DFT results

| Crystal | Space group | Case | Method | Remark | ω_max(Γ) [cm⁻¹] | observed |
|---|---|---|---|---|---|---|
| CaMgRh2Ge2 | P-3m1 | - | PET-OMat-S (machine-learned potential) | without LO-TO splitting | 318 | - |
| chalcopyrite AlCuS2 | I-42d, no. 122 | -1.5% biaxial strain parallel to (110) | GGA-PBEsol | without LO-TO splitting | 445 | unstrained AlCuS2 (I-42d): highest zone-centre phonon 446 cm⁻¹ (single crystal, 300 K, Raman scattering) |
| CuAsS | P-3m1 | -2.4% biaxial strain in the (10-10) plane, other dimensions held | r²SCAN | without LO-TO splitting | 394 | - |
| orthorhombic Al3GaP2As2 | Amm2, no. 38 | pressure: 4 GPa | r²SCAN | without LO-TO splitting | 450 | - |
| tetragonal GaIrMg | I4mm, no. 107 | (001)-plane biaxial strain: +2%, cell clamped out of plane | PET-OMat-S (machine-learned potential) | without LO-TO splitting | 289 | - |
| rock-salt InN | Fm-3m | -1.5% uniaxial strain along [110] | optB88-vdW | without LO-TO splitting | 280 | InN (F-43m): highest zone-centre phonon 457 cm⁻¹ (film, Raman scattering) |
| rhombohedral HgMgO2 | R-3m, no. 166 | - | PET-OMAD-S+D3(BJ) (machine-learned potential) | without LO-TO splitting | 672 | - |
| monoclinic InAgTe2O8 | C2/m, no. 12 | (001)-plane biaxial strain: +3%, cell clamped out of plane | HSE06 | without LO-TO splitting | 863 | - |
| rhombohedral BiInRb2I6 | R-3, no. 148 | - | PET-MAD-S 1.6+D3(BJ) (machine-learned potential) | without LO-TO splitting | 117 | - |
| rhombohedral IrNaSe2 | R-3m, no. 166 | - | GGA-PBEsol | without LO-TO splitting | 220 | - |
| monoclinic PbHfGe2O8 | C2/m, no. 12 | - | GGA-PBEsol | without LO-TO splitting | 769 | - |
| Ag2CdTiS2Se2 | Fmm2 | - | r²SCAN | without LO-TO splitting | 394 | - |